First-principles data

## spinel ZnSc₂O₄
PET-OMAD-S (machine-learned potential) results
atomic volume: 11.8 Å³/atom

## VPbS₂ (P6₃/mmc, No. 194)
rev-vdW-DF2 results
atomic volume: 20.6 Å³/atom

## ordered Sn₀.₂₅Si₀.₂₅Ge₀.₅ (P3m1, No. 156), at 6 GPa
LDA results
atomic volume: 22.0 Å³/atom

## FeNiO₂ (C2/m, No. 12), -1.5% uniaxial strain along [010]
GGA-PBEsol results
atomic volume: 9.0 Å³/atom

## TiNb (Cmmm), +2% biaxial strain in the (010) plane
PET-MAD-S 1.6 (machine-learned potential) results
remark: doubtful: it relaxed to a cell whose proportions differ from the given one's by over 8%
atomic volume: 17.9 Å³/atom

## Nb₂FeB₂ (Pmc2₁, No. 26)
GGA-PBE results
atomic volume: 11.5 Å³/atom

## NaMo6Se8 (R-3), +2% biaxial strain in the (10-10) plane
GGA-PBEsol results
atomic volume: 20.6 Å³/atom
measured: unstrained NaMo6Se8 (R-3): volume = 20.66 Å³/atom (300 K, diffraction)

## HfZrTi₂O₈ (Pmmm, No. 47), +1% biaxial strain in the (001) plane
r²SCAN results
atomic volume: 11.8 Å³/atom

## MnCoNi₆ (P4/mmm, No. 123), -1% uniaxial strain along [110]
PET-OMat-S (machine-learned potential) results
atomic volume: 11.0 Å³/atom

## MgZnSSe (P3m1, No. 156)
CHGNet 0.3.0 (machine-learned potential) results
atomic volume: 23.4 Å³/atom

## Cd3ZnSe4 (Pm), +0.8% uniaxial strain along [100]
r²SCAN results
atomic volume: 27.4 Å³/atom

## Ti₂TaVSi₄ (Pmmm, No. 47)
PET-OMat-S (machine-learned potential) results
atomic volume: 14.6 Å³/atom

## PtCo₃Si₄ (Amm2, No. 38), +1% biaxial strain in the (010) plane
GGA-PBEsol results
atomic volume: 11.8 Å³/atom

## WMoGeSi₃ (Cm, No. 8)
r²SCAN results
atomic volume: 13.8 Å³/atom

## CoNiGe₂ (Pmc2₁, No. 26), -1% biaxial strain in the (100) plane
CHGNet 0.3.0 (machine-learned potential) results
atomic volume: 13.4 Å³/atom

## moly disulfide (P2₁/m, No. 11)
r2SCAN+D3(BJ) results
atomic volume: 18.1 Å³/atom
measured: MoS2 (R3m): volume = 17.68 Å³/atom (diffraction)

## Nb8CN7 (P-3m1)
PET-OMat-S (machine-learned potential) results
atomic volume: 11.0 Å³/atom

## BaCa2P2 (Cmc21)
GGA-PBEsol results
atomic volume: 28.4 Å³/atom

## BaSrGa₂As₂ (Pm, No. 6)
GGA-PBE results
atomic volume: 28.4 Å³/atom

## K2SnCl6 (Fm-3m), -1.2% uniaxial strain along [110]
LDA results
atomic volume: 24.6 Å³/atom
measured: unstrained K2SnCl6 (Fm-3m): volume = 27.45 Å³/atom (diffraction)

## NbZr₃N₄ (Cmmm, No. 65)
GGA-PBE results
atomic volume: 11.8 Å³/atom

## YScInN3 (P3m1)
PET-MAD-S 1.6 (machine-learned potential) results
atomic volume: 12.8 Å³/atom

## FeCoPd (Pmm2, No. 25)
SevenNet-l3i5 (machine-learned potential) results
remark: doubtful: it relaxed to a cell whose proportions differ from the given one's by over 8%
atomic volume: 13.1 Å³/atom

## SnGeSi (Imm2), +2% uniaxial strain along [100]
GGA-PBEsol results
atomic volume: 25.6 Å³/atom

## cesium cadmium tribromide (P6₃/mmc, No. 194)
LAK results
atomic volume: 35.5 Å³/atom
measured: CsCdBr3 (P63mc): volume = 34.87 Å³/atom (293 K, diffraction)

## PtPdAu₂ (P2/m, No. 10)
EAM (force field) results
atomic volume: 15.8 Å³/atom

## 2H-WSe2 (P63/mmc), -1.2% biaxial strain in the (0001) plane
GFN1-xTB (tight binding) results
atomic volume: 18.5 Å³/atom
measured: unstrained WSe2 (P63/mmc): volume = 20.15 Å³/atom (diffraction)

## MoFeSn (P6₃/mmc, No. 194), -2% biaxial strain in the (0001) plane
PET-OMat-S (machine-learned potential) results
atomic volume: 15.4 Å³/atom

## SiBr4 (P21/c)
rev-vdW-DF2 results
atomic volume: 32.7 Å³/atom
measured: volume = 33.91 Å³/atom (147 K, diffraction)

## PbSnAs₂ (R3m, No. 160)
PET-OMAD-S+D3(BJ) (machine-learned potential) results
atomic volume: 31.5 Å³/atom

## NbMoN2 (P-6m2)
GGA-PBE results
atomic volume: 10.5 Å³/atom

## GaAlAsSb (R3m)
MACE-MPA-0 (machine-learned potential) results
atomic volume: 26.4 Å³/atom